[r²SCAN] LiAlO2 [Cm]: atomic volume = 11 Å³/atom [experimental value: LiAlO2 (P41212): volume 10.43 Å³/atom (345 K, diffraction)]
[MACE-MPA-0 (machine-learned potential)] Ga6N2P3Sb [Pm, No. 6]: atomic volume = 19 Å³/atom
[BEEF-vdW] Cu5Al6 [Immm]: atomic volume = 14 Å³/atom
[GGA-PBEsol] TiAu4 [I4/m, No. 87], uniaxially strained by +1% along [100]: atomic volume = 17 Å³/atom